DFT results

We ran r2SCAN+D4 on ClI (space group P6_3/m, #176) and found that its magnetic moment per atom is 0.00 μB per atom.
We ran r²SCAN on calcium tin nitride (CaSnN2) (space group Pna2_1, #33) and found that its hole effective mass in the heaviest direction is 9.16 m_0, its separation ΔE between the top valence band and the next lower band at the hole band edge is 0.20 eV, its minimum energy separation to the next conduction band for states near the CBM is 2.28 eV and its minimum splitting between the top two valence bands near the VBM is 0.07 eV.
When KTlO (space group C2/m) is calculated with r2SCAN+rVV10, the cell volume per atom is 22.7 A^3/atom. Experiment gives KTlO (C2/m) a volume of 23.41 Å³/atom (diffraction).
We ran r²SCAN on potassium iron palladium oxide (KFePdO4) (space group P2/m, #10) and found that its average electron effective mass is 3.33 m_0.
When the Rb-In-Bi compound RbIn4Bi3 (space group P4/mmm, #123) is calculated with r2SCAN+rVV10, the formation enthalpy is -0.12 eV atom⁻¹.
We ran vdW-DF3-opt2 on As2Ge2Sr (space group R-3m, #166) and found that its cell volume per atom is 24.1 A^3/atom.
When lanthanum nickel germanide (LaNiGe) (space group P-6m2, #187) is calculated with r²SCAN, the cell volume per atom is 21.3 A^3/atom.
When Cl2Pb4Se3 (space group P-3m1, #164) is calculated with HSE, the theoretical smallest direct band-gap energy Eg,dir is 1.33 eV and the theoretical Eg (with SOC) is 0.81 eV.
We ran the Bethe-Salpeter equation (on r2SCAN's bands) on potassium thallium fluoride (KTl2F3) (space group I4/mmm, #139) and found that its Eb^BSE (lowest singlet exciton) is 0.596 eV, its splitting between the lowest singlet and the lowest bright exciton is 0.000 meV and its total oscillator strength f_tot of the first bright exciton is 5.35 per nm³.
We ran r²SCAN on Li5Sc2TaO8 (space group C2) and found that its cell volume per atom is 9.7 A^3/atom.
When SrY2O4 (space group Pnma) is calculated with r2SCAN, of the electrons alone, at long wavelengths, the n is 1.964 and the birefringence Δn is 0.048.
When NaAgAl (space group Cmcm) is calculated with phonons alone in PBEsol, at 300 K, the electron MFP at 300 K is 15.5 nm.
We ran r2SCAN, an upper bound on Na2Ca2Br3Cl3 (space group R3) and found that its potential well depth ΔE of the polar state is 36.2 meV/atom and its polarization switching barrier is 36.2 meV/atom.
When Sb2SiO5 (space group P21/c) is calculated with GGA-PBEsol, the cell volume per atom is 16.0 A^3/atom.
We ran r²SCAN on C2N2S2Sr (space group C2/c, #15) and found that its electronic contribution to the dielectric constant is 3.24, its minimum optical phonon frequency at q = 0 is 52 1/cm and its max. Gamma-point phonon frequency (incl. LO/TO splitting) is 2133 1/cm.
When the Cu-Be compound CuBe3 (space group Pm-3n, #223) is calculated with r²SCAN, the ρ is 4.20 g/cc, the formation energy with respect to competing phases is 144 meV/atom and the total DOS at the Fermi energy is 0.22 per eV per atom.